Simulation summary

Within DFT-PBE, rock-salt VC in Fm-3m (+1.6% biaxial strain in the (001) plane) is found to have a volume per atom of 9.2 Å³/atom. In the lab, unstrained VC (Fm-3m) shows a volume of 9.14 Å³/atom (diffraction). monoclinic In4AlP4Sb in Cm, monoclinic was studied in PBEsol+D3, where its volume per atom equals 25.9 Å³/atom. tetragonal CuAu2Sb2 in I4/mmm, tetragonal was studied in DFT-PBE, where its heat of formation equals 0.27 eV atom⁻¹. rhombohedral NiAl3 in R-3m, rhombohedral was studied in DFT-PBEsol, where its heat of formation equals -0.24 eV atom⁻¹. In experiments on NiAl3 (orthorhombic, Pnma), the formation enthalpy is -36 kcal/mol (298 K). Within DFT-PBE, cubic MnNiAlSn in F-43m, cubic is found to have a volume per atom of 15.7 Å³/atom. cubic TiV4Mo in F-43m, cubic was studied in PET-OMAD-S (machine-learned potential), where its volume per atom equals 14.0 Å³/atom. rhombohedral PbAl2TiO6 in R32, rhombohedral was studied in DFT-PBE, where its volume per atom equals 10.6 Å³/atom. VTa2NbSe8 in Pmmm was studied in PBE+U, where its density of states within about 0.4 eV of the Fermi energy equals 0.452 states/eV per atom, its spin polarization near E_F equals 15.28 % and its max. atomic spin moment m_s equals 1.985 Bohr magnetons. tetragonal LaYSc2O6 in P4/mmm, tetragonal was studied in MACE-MPA-0 (machine-learned potential), where its volume per atom equals 13.2 Å³/atom. Within DFT (r2SCAN), trigonal Li2H in P-3m1, trigonal is found to have a density of states within about 0.2 eV of the Fermi energy of 0.154 states/eV per atom and an average Fermi velocity of 7.817 10⁵ m/s. InB5N6 in P-62m (at 2 GPa) was studied in rev-vdW-DF2, where its calculated minimum direct band gap equals 2.062 eV. Within PET-OMAD-S (machine-learned potential), monoclinic Zn6S5Te in Cm, monoclinic is found to have a minimum optical phonon frequency ω_min at the Γ point (imaginary modes negative) of 44.18 cm-1. WMo5N6 in C2/m was studied in DFT-PBEsol, where its d_min(W–first shell) equals 2.151 Å and its distance from W to its farthest first-shell neighbor equals 2.154 Å. tetragonal HfNb2CN2 in I4mm, tetragonal was studied in vdW-DF-cx, where its density of states within about 0.2 eV of the Fermi energy equals 0.304 states/eV per atom. Within DFT (r2SCAN), In6P5As in C222 (+2.4% biaxial strain in the (001) plane) is found to have a lattice parameter a of 6.082 Å, a b-axis length of 18.23 Å, a c-axis lattice parameter of 5.781 Å, a crystal density of 4.758 g cm⁻³, a mean distance to the closest neighbouring atom of 2.584 Å and a d_min(In–first shell) of 2.577 Å. hexagonal Al2SeS in P-6m2, hexagonal ((0001)-plane biaxial strain: +0.8%) was studied in PBE+D3(BJ), where its out-of-plane strain ε_⊥ for the (0001) orientation equals -0.427 %. Within PET-OMAD-S (machine-learned potential), tetragonal LaScPb in I4/mmm, tetragonal is found to have a volume per atom of 29.2 Å³/atom. Within DFT-PBE, tetragonal BaSnO2 in P4mm, tetragonal ((001)-plane biaxial strain: -0.75%) is found to have a calculated minimum direct band gap of 1.513 eV. Sn3GeO8 in Immm (+0.5% biaxial strain in the (100) plane) was studied in HSE06@PBE, where its calculated energy gap equals 2.73 eV. cubic TiSiO4 in F-43m, cubic (5 GPa) was studied in rigid-ion Morse (force field) (remark: without LO-TO splitting), where its maximum zone-center phonon frequency (no LO-TO splitting) equals 1128 cm-1. Within TPSS, monoclinic B6N5Sb in Cm, monoclinic is found to have a density of states within about 0.4 eV of the Fermi energy of 0.077 states/eV per atom. orthorhombic Fe2CuNi5 in Pmmm, orthorhombic was studied in SevenNet-0 (machine-learned potential), where its heat of formation equals 0.02 eV atom⁻¹. Within DFT-PBE, rutile SnO2 in P42/mnm is found to have a G_VRH of 84.00 GPa, a Young's modulus E in the Hill approximation of 216.6 GPa, an elastic stiffness constant C11 of 208.8 GPa, an elastic stiffness constant C12 of 139.9 GPa and an elastic stiffness constant C13 of 127.3 GPa. Experimentally, it has a shear modulus of 101.7 GPa, a Young's modulus of 263 GPa (298 K), a C11 of 261.7 GPa (cassiterite (rutile structure), 298 K), a C12 of 177.2 GPa (cassiterite (rutile structure), 298 K) and a C13 of 155.5 GPa (cassiterite (rutile structure), 298 K). monoclinic SnGe2Se3 in C2/m, monoclinic ((010)-plane biaxial strain: +0.75%) was studied in DFT-PBE, where its distance from Sn to its farthest first-shell neighbor equals 3.097 Å and its out-of-plane strain ε_⊥ for the (010) orientation equals -0.393 %. Within hybrid DFT (HSE06), orthorhombic BaCaAl8 in Cmmm, orthorhombic (with the lattice vectors of BaSrAl8) is found to have a calculated energy gap of 0.00 eV. Within DFT-PBE, Mn2FeZnC in P4/mmm (-0.8% uniaxial strain along [001]) is found to have a net magnetic moment μ of 1.21 μB per atom. Within DFT-PBE, monoclinic YAl3O6 in C2/m, monoclinic ((001)-plane biaxial strain: -1.5%) is found to have a lattice parameter a of 10.62 Å, a b-axis length of 3.236 Å, a c-axis lattice parameter of 6.974 Å, a crystal density of 3.857 g cm⁻³, a mean distance to the closest neighbouring atom of 1.834 Å and a d_min(Y–first shell) of 2.220 Å. B3N2Sb in P31m was studied in mBJ, where its calculated energy gap equals 1.90 eV. Within DFT-PBEsol, hexagonal BaAlSi in P-6m2, hexagonal ((0001)-plane biaxial strain: -0.5%) (remark: without LO-TO splitting) is found to have a maximum zone-center phonon frequency (no LO-TO splitting) of 426 cm-1. Within MACE-MPA-0 (machine-learned potential), orthorhombic ZrGeO4 in Pmmm, orthorhombic is found to have a volume per atom of 11.7 Å³/atom. Experiment gives ZrGeO4 (I41/a) a volume of 10.41 Å³/atom (diffraction). Within PET-OMat-S (machine-learned potential), orthorhombic GeSc2TeS3 in Imm2, orthorhombic (biaxially strained by +3.6% in the (001) plane, cell otherwise fixed) is found to have a strain energy of 23.42 meV per atom and a mean biaxial stress (tension positive) of 4.107 GPa. Within DFT-PBEsol, NaKCoF4 in I4mm (on the lattice of NaKMnF4) is found to have a mean distance to the closest neighbouring atom of 2.161 Å and a mean distance between the cobalt site and the 6 closest atoms of 2.052 Å.